DFT results

formula  space group  case  method  remark  result  lab value
rock-salt MnN  Fm-3m  W<sub>Mn</sub> center, sublattice concentration 1/16  DFT-r2SCAN  not the ground state  a-axis lattice constant 4.224 Å; average bond length at the dopant site (6 nearest neighbors) 2.117 Å; change in cell volume per atom 1.979 %  -
L12 TiPt<sub>3</sub>  -  Lu<sub>Ti</sub> center, sublattice concentration 1/8  DFT-r2SCAN  -  a-axis lattice constant 3.937 Å; average bond length at the dopant site (12 nearest neighbors) 2.846 Å; change in cell volume per atom 1.254 %  -
MgCrP2O7  C2  -  DFT-HSE06  -  a-axis lattice constant 6.661 Å; cell parameter along the b axis 8.345 Å; lattice constant c 4.547 Å; β (conventional cell) 105.5 °  -
monoclinic Nb1 Pd8 Ti2  C2/m  -  DFT-r2SCAN  -  a-axis lattice constant 13.97 Å; cell parameter along the b axis 3.963 Å; lattice constant c 6.390 Å; calculated density 10.35 g/cm3; mean NN distance 2.646 Å; β (conventional cell) 109.4 °  -
NbMo5  C2/m  -  DFT-r2SCAN  -  a-axis lattice constant 9.511 Å; cell parameter along the b axis 4.487 Å; lattice constant c 5.500 Å  -
In2Ga6As5Sb3  P3m1  Ge substituting for As (site 3 of 5), 1 in 15  DFT-r2SCAN  -  a-axis lattice constant 4.173 Å; lattice constant c 28.02 Å; average bond length at the dopant site (4 nearest neighbors) 2.464 Å; change in cell volume per atom -0.236 %  -
Co2FeSi  Fm-3m  Rh substituting for Si, 1 in 8  DFT-PBEsol  -  a-axis lattice constant 5.564 Å; average bond length at the dopant site (8 nearest neighbors) 2.515 Å; change in cell volume per atom 0.760 %  -
tetragonal Au1 Ti2 V1  P4<sub>2</sub>/mmc  -  DFT-r2SCAN  -  a-axis lattice constant 5.003 Å; lattice constant c 4.983 Å  -
Pb6SSe2Te3  P3m1  -  DFT-r2SCAN  -  a-axis lattice constant 4.470 Å; lattice constant c 21.89 Å  -
tetragonal Ag4 Au5  I4/mmm  Cu<sub>Au</sub> center (next to 4 Ag and 8 Au), sublattice concentration 1/15  DFT-r2SCAN  -  a-axis lattice constant 8.684 Å; lattice constant c 4.102 Å; average bond length at the dopant site (12 nearest neighbors) 2.862 Å; change in cell volume per atom -1.074 %  -
tetragonal Au2 Ba1 Bi1 In1  I-4m2  Cd<sub>In</sub> center, sublattice concentration 1/5  DFT-r2SCAN  -  a-axis lattice constant 4.749 Å; lattice constant c 12.24 Å; average bond length at the dopant site (4 nearest neighbors) 2.972 Å; change in cell volume per atom -0.216 %  -
rhombohedral B2 In1 O6 Sr1  R-3  Pb<sub>In</sub> center, sublattice concentration 1/4  DFT-r2SCAN  -  a-axis lattice constant 5.012 Å; lattice constant c 17.29 Å; average bond length at the dopant site (6 nearest neighbors) 2.166 Å; change in cell volume per atom 0.314 %  -
SnGeO4  I41md  -  DFT-HSE06  -  a-axis lattice constant 6.502 Å; lattice constant c 6.052 Å; calculated density 6.628 g/cm3; mean NN distance 1.902 Å; separation of the closest pair of atoms 1.862 Å  -
orthorhombic Hf6 In5 Sb1  Cmmm  Cd<sub>In</sub> center (site 2 of 3), sublattice concentration 1/15  DFT-r2SCAN  -  a-axis lattice constant 4.403 Å; cell parameter along the b axis 13.33 Å; lattice constant c 8.756 Å; average bond length at the dopant site (12 nearest neighbors) 3.118 Å; change in cell volume per atom -0.183 %  -
rhombohedral Sb2 Sn1 Te4  R-3m  S<sub>Te</sub> center (3-fold site), sublattice concentration 1/16  r2SCAN+rVV10  -  a-axis lattice constant 4.308 Å; lattice constant c 41.96 Å; average bond length at the dopant site (3 nearest neighbors) 2.696 Å; change in cell volume per atom -1.455 %  -
monoclinic Ga5 In1 Mg6  C2/m  -  DFT-r2SCAN  -  a-axis lattice constant 9.248 Å; cell parameter along the b axis 12.88 Å; lattice constant c 4.323 Å; calculated density 4.403 g/cm3; mean NN distance 2.908 Å; β (conventional cell) 116.8 °  -
CuAl2-type FeGe<sub>2</sub>  -  Hf<sub>Fe</sub> center, sublattice concentration 1/8  DFT-PBEsol  -  a-axis lattice constant 5.893 Å; lattice constant c 5.005 Å; average bond length at the dopant site (10 nearest neighbors) 2.675 Å; change in cell volume per atom 5.684 %  -
YbBi2O4I  P4/mmm  -  DFT-r2SCAN  -  a-axis lattice constant 3.891 Å; lattice constant c 9.714 Å  a = 3.866, c = 9.505 Å (tetragonal P4/mmm, 30 K, time-of-flight neutron powder diffraction)
hexagonal Nb1 Se2  P6<sub>3</sub>/mmc  As<sub>Nb</sub> center (site 1 of 2), sublattice concentration 1/12  r2SCAN+D3(BJ)  -  a-axis lattice constant 3.511 Å; lattice constant c 24.72 Å; average bond length at the dopant site (6 nearest neighbors) 2.592 Å; change in cell volume per atom 1.317 %  -
β-MoB<sub>2</sub>  R-3m  Sc<sub>Mo</sub> center, sublattice concentration 1/8  DFT-r2SCAN  -  a-axis lattice constant 3.019 Å; lattice constant c 21.09 Å; average bond length at the dopant site (10 nearest neighbors) 2.385 Å; change in cell volume per atom 1.488 %  -
pyrite-type PtN<sub>2</sub>  -  Nb<sub>Pt</sub> center, sublattice concentration 1/8  DFT-r2SCAN  -  a-axis lattice constant 4.863 Å; average bond length at the dopant site (6 nearest neighbors) 2.160 Å; change in cell volume per atom 2.146 %  -
Hf2PdCu2  P4/mbm  Ni substituting for Pd, 1 in 6  DFT-r2SCAN  -  a-axis lattice constant 6.839 Å; lattice constant c 3.449 Å; average bond length at the dopant site (4 nearest neighbors) 2.691 Å; change in cell volume per atom -0.580 %  -
orthorhombic In1 N6 Sc3 Y2  Pmmm  Mg<sub>In</sub> center, sublattice concentration 1/4  DFT-r2SCAN  -  a-axis lattice constant 3.296 Å; cell parameter along the b axis 4.649 Å; lattice constant c 9.929 Å; average bond length at the dopant site (6 nearest neighbors) 2.396 Å; change in cell volume per atom -0.440 %  -
orthorhombic Ba1 O6 Pb1 Sn2  Pmm2  -  DFT-r2SCAN  -  a-axis lattice constant 4.118 Å; cell parameter along the b axis 8.218 Å; lattice constant c 4.115 Å  -